First-principles data

1. bcc niobium metal: DFT-LDA theoretical band gap 0.00 eV [experimental value: band gap 0 eV (a metal, no gap)]
2. B1 zinc(II) oxide, at 6 GPa: GW (G0W0 from PBE) theoretical band gap 2.37 eV [experimental value: ZnO (wurtzite, P63mc) at ambient pressure: band gap 3.37 eV (bulk)]
3. tetragonal GaBAs₂ (P-4m2): r2SCAN meta-GGA theoretical band gap 0.67 eV
4. griceite (lithium fluoride), at 1.5 GPa: GW (G0W0 from PBEsol) theoretical band gap 13.67 eV [experimental value: LiF (Fm-3m) at ambient pressure: band gap 14.2 eV]
5. double perovskite Ba2MgWO6 (Fm-3m): HSE06 hybrid DFT theoretical band gap 4.14 eV
6. trigonal BaAlGeH (P3m1), +1% biaxial strain parallel to (0001): HSE06@PBE theoretical band gap 1.11 eV
7. zincblende zinc sulphide (F-43m), at 7.5 GPa: HSE06@PBE theoretical band gap 3.84 eV [experimental value: ZnS (sphalerite, F-43m) at ambient pressure: band gap 3.6 eV (at Γ)]
8. trigonal SrGaGeH (P3m1), +2% biaxial strain parallel to (0001): MS2 theoretical band gap 0.31 eV
9. hexagonal cadmium sulphide (CdS) (P6₃/mmc): r2SCAN meta-GGA theoretical band gap 1.16 eV [experimental value: CdS (phase not stated): band gap 2.42 eV (direct, bulk)]
10. monoclinic GaAl₂PSb₂ (Cm), in the GaAl₂AsSb₂ lattice: DFT-LDA theoretical band gap 0.71 eV
11. cubic potassium sodium antimonide (KNa₂Sb) (Fm-3m), at 1.5 GPa: PBE0@PBE theoretical band gap 2.36 eV [experimental value: KNa2Sb (Fm-3m) at ambient pressure: band gap 1.0 eV]
12. rocksalt lithium iodide, (001) plane strained biaxially by +1.5%, remaining dimensions unchanged: DFT-LDA theoretical band gap 4.24 eV [experimental value: unstrained LiI (rock salt, Fm-3m): band gap 6.1 eV (mostly low-temperature values)]